Calculated properties

Task: estimate the DFT-LDA result for Sc2FeGa4Sn2 (I4/mmm) (+0.75% biaxial strain in the (001) plane).
Answer: energy relative to the unstrained structure 1.231 meV per atom and mean biaxial stress (tension positive) 1.369 GPa

In experiments on unstrained CaF2 (Fm-3m), the exciton binding energy is 1 eV (single crystal, from exciton peak to conduction band bottom, spectra accuracy about 0.6 eV, X-ray emission/quantum yield spectra). In experiments on unstrained CaF2 (fluorite, Fm-3m), the refractive index is 1.431 (at 760.8 nm, 293 K).
Task: estimate the HSE06+BSE result for CaF2 (Fm-3m, #225) ((110) biaxial strain, ε = +1.5%).
Answer: binding energy of the lowest Q = 0 exciton 1.336 eV, lowest bright exciton energy 8.106 eV and 589 nm refractive index with excitonic contributions included 1.567

Task: estimate the r²SCAN0 result for FrK2AgAu2P2 (C2/m, #12).
Answer: strong-absorption onset (α = 10 μm⁻¹) 2.909 eV, reflectance (589 nm) 22.60 %, refractive index at 589 nm 2.812, extinction coefficient at 589 nm 0.000, refractive index at 193 nm 1.326 and extinction coefficient at 193 nm 1.680

Q: What does r2SCAN meta-GGA give for InYO2 (Pmmm, #47)?
A: The E_f is -2.3 eV per atom.

Q: What does TASK give for CF4 phase II (pressure: 3 GPa)?
A: The calculated energy band gap is 13.5 eV.

Task: estimate the HSE12s result for Ag2AlGaO4 (R-3m, #166).
Answer: stiffness matrix element C33 497.2 GPa, stiffness matrix element C44 15.02 GPa and ν_VRH 0.351

Task: estimate the r2SCAN meta-GGA result for Cu6SnMoS8 (F-43m).
Answer: direction-averaged hole mass mh (harmonic mean) 0.521 mₑ

Task: estimate the DFT-LDA result for UFe2Si2 (I4/mmm).
Answer: magnetic moment per atom 0.0 Bohr magnetons per atom

Q: What does r2SCAN meta-GGA give for Hf3Fe4Al (R-3m, #166)?
A: The atomic volume is 14 Å³/atom.

Task: estimate the DFT-LDA result for Co6IrPt (P4/mmm, #123).
Answer: density of states within about 0.2 eV of the Fermi energy 1.615 states/eV per atom, spin polarisation in the vicinity of the Fermi level -26.16 % and largest atomic spin magnetic moment 1.700 μB

Q: What does DFT (PBEsol) give for YFeB (P4/nmm, #129) (pressure: 8 GPa) (remark: doubtful)?
A: The magnetic moment per atom is 0.1 Bohr magnetons per atom.

Task: estimate the r2SCAN meta-GGA result for Sc4PdCu2Ga (R-3m, #166).
Answer: density of states within about 0.2 eV of the Fermi energy 0.671 states/eV per atom

Task: estimate the GW (G0W0 from r²SCAN) result for Ga3Al2P4Sb (Imm2, #44) ((001) biaxial strain, ε = +4.5%).
Answer: calculated energy band gap 1.3 eV

Q: What does evGW0@r²SCAN give for Mg2Ti2Ir2InAl (P-4m2) (+1% biaxial strain in the (001) plane, other dimensions held)?
A: The calculated energy band gap is 1.2 eV.

Task: estimate the PET-MAD-S 1.6 (machine-learned potential) result for LaGaPBi (C222_1, #20).
Answer: E_f -0.8 eV per atom

Task: estimate the r2SCAN meta-GGA result for K2LiAgPbO4 (Cm).
Answer: density ρ 5.513 g/cm^3, ⟨dNN⟩ 2.198 Å, lattice parameter along the a axis 13.52 Å, length of lattice vector b 3.389 Å, c 6.713 Å and β (conventional cell) 114.6 °

Q: What does PET-OMat-S (machine-learned potential) give for Ti2Mn2Co2AlGe (P-4m2, #115)?
A: The B0 is 188 GPa.

In the lab, O2 (solid) shows a density of 1.512 g/cm³ (30 K).
Q: What does rVV10 give for O (Cmme)?
A: The density ρ is 2.224 g/cm^3, the lattice parameter along the a axis is 3.086 Å and the minimum distance from O to any other atom is 1.226 Å.

Q: What does PET-OMat-S (machine-learned potential) give for Co6PtGe4 (P3m1) (+1.5% biaxial strain in the (0001) plane)?
A: The energy relative to the unstrained structure is 4.311 meV per atom and the mean biaxial stress (tension positive) is 3.442 GPa.

Q: What does RPA@r²SCAN give for InSeBr (P2_1/m, #11)?
A: The E_f is -0.8 eV per atom.

Q: What does HSE06 hybrid DFT give for PbOsF6 (R-3, #148)?
A: The atomic volume is 14 Å³/atom.

Q: What does DFT (PBEsol) give for Ba4MgZn3Ge4 (Imm2)?
A: The B0 is 42 GPa.

Q: What does HSE06+D3(BJ) give for Sn2SSe3 (Cm, #8) (ordering with Cm symmetry, 50% of pairs unlike)?
A: The calculated energy band gap is 2.4 eV.

Task: estimate the r2SCAN meta-GGA result for SrPdH6 (R-3m, #166).
Answer: E_f -0.3 eV per atom

Task: estimate the DFT (PBEsol) result for CrZn3 (I4/mmm).
Answer: lowest zone-centre optic mode frequency (negative when imaginary) 113.2 1/cm

Task: estimate the DFT (PBEsol) result for FePd2Al3 (P4/mmm, #123).
Answer: stiffness matrix element C33 213.9 GPa, stiffness matrix element C44 102.4 GPa, ν_VRH 0.314, polycrystalline P-wave velocity 6.162 km s⁻¹, speed of sound (shear waves, polycrystal) 3.207 km s⁻¹ and elastic-constant Debye temperature TD 452.4 K

Task: estimate the OFR2 result for CdZnSi2O6 (P3m1, #156).
Answer: atomic volume 10 Å³/atom

Q: What does DFT (PBEsol) give for Ru7Ge4 (Imm2, #44)?
A: The E_f is -0.1 eV per atom.

Measurements on C4H5N3O5 (P-1) find a volume of 9.84 Å³/atom (170 K, diffraction).
Q: What does r²SCAN+D3(BJ) give for C4H5N3O5 (P-1, #2)?
A: The atomic volume is 9 Å³/atom.

Q: What does MS-B86bl give for Lu2SbO2 (I4/mmm, #139)?
A: The atomic volume is 19 Å³/atom.

Task: estimate the SCAN result for K2Li2HfTe4 (C2/m, #12).
Answer: atomic volume 30 Å³/atom

Q: What does DFT-LDA give for LiMgBN2 (I-4m2, #119)?
A: The atomic volume is 13 Å³/atom.